According to BLYP, PdTl2Cl6 [Fm-3m] has a volume of 30.2 Å³/atom.
According to DFT (r2SCAN), Cu1 Ir3 [P4/mmm] has a density of 19.53 g/cm³, a mean distance to the nearest neighbour of 2.653 Å, a lattice constant a of 2.719 Å, a lattice constant c of 7.365 Å and a mean distance from the Cu site to its 12 nearest neighbours of 2.668 Å.
According to DFT (PBEsol), Ge3SeTe2 [Immm] has a lowest optical phonon at the zone centre (negative if imaginary) of -98.17 cm⁻¹.
According to DFT (PBEsol), B4 Mn1 W1 [Immm] (remark: without LO-TO splitting) has a top optical phonon of 872 cm-1.
At the DFT (r2SCAN) level, Cu1 Pb1 Rh2 [Fm-3m] shows a density of states within about 0.2 eV of the Fermi level of 0.383 states/eV per atom and a mean Fermi velocity of 5.289 10⁵ m/s.
According to r2SCAN+SOC, C1 Ga1 Ta1 Ti1 [P-3m1] (+3% (0001) biaxial strain, out-of-plane dimension fixed) has a density of states within about 0.2 eV of the Fermi level of 0.328 states/eV per atom, an energy relative to the unstrained cell of 31.26 meV/atom and a mean in-plane stress, positive in tension of 11.25 GPa.
According to DFT (r2SCAN), ordered AgTe₀.₂₅S₁.₇₅ [P1] ((001) biaxial strain, ε = +2.4%) has a lowest optical phonon at the zone centre (negative if imaginary) of 22.56 cm⁻¹, a mean electronic relative permittivity of 7.056 and a long-wavelength refractive index (mean over directions) of 2.656.
According to LDA (VWN), Co1 Mo1 [P4/mmm] has a density of states within about 0.2 eV of the Fermi level of 0.651 states/eV per atom and a mean Fermi velocity of 5.253 10⁵ m/s.
At the DFT (r2SCAN) level, Mo4 Ta1 Ti1 [Cmmm] shows a lattice constant a of 4.468 Å, a lattice constant b of 9.629 Å, a lattice constant c of 4.464 Å, a density of 10.59 g/cm³ and a mean distance to the nearest neighbour of 2.714 Å.
According to hybrid DFT (HSE06), Cd1 Fe2 Y3 [P4/mmm] (remark: doubtful; without LO-TO splitting) has a top optical phonon of 177 cm-1.
According to hybrid DFT (HSE06), WRuAg2 [Ama2] has a density of states within about 0.2 eV of the Fermi level of 0.325 states/eV per atom.
At the BEEF-vdW level, As2 Ni1 Pd1 Zn2 [P-4m2] (under uniaxial strain of +1.5% in the [100] direction, other dimensions fixed) shows a density of states within about 0.2 eV of the Fermi level of 0.370 states/eV per atom, an energy relative to the unstrained cell of 1.096 meV/atom and a uniaxial stress, positive in tension of 1.679 GPa.
Measurements on unstrained Ge (Fd-3m) find a volume of 22.64 Å³/atom (298 K, diffraction). According to DFT (r2SCAN), 4H-Ge [P63/mmc] (+1.2% biaxial strain in the (11-20) plane) has a volume of 23.2 Å³/atom.
At the evGW@r2SCAN level, ordered Al₁.₅In₀.₅S₃ [R3] (same cell size and shape as Sc₃InS₆) shows a theoretical smallest direct gap of 2.363 eV.
At the hybrid DFT (HSE06) level, B2 PdAl [Pm-3m] (+2.25% shear strain between [110] and [001]) shows a density of states within about 0.2 eV of the Fermi level of 0.257 states/eV per atom, a mean Fermi velocity of 12.70 10⁵ m/s, an energy relative to the unstrained cell of 1.555 meV/atom and a shear stress of 1.514 GPa.
According to DFT (r2SCAN), Cd3 Hg3 S2 Se4 [P1] (remark: doubtful: the gap is so narrow that the bands may be inverted) has a mean electron mass of 0.03 m_e.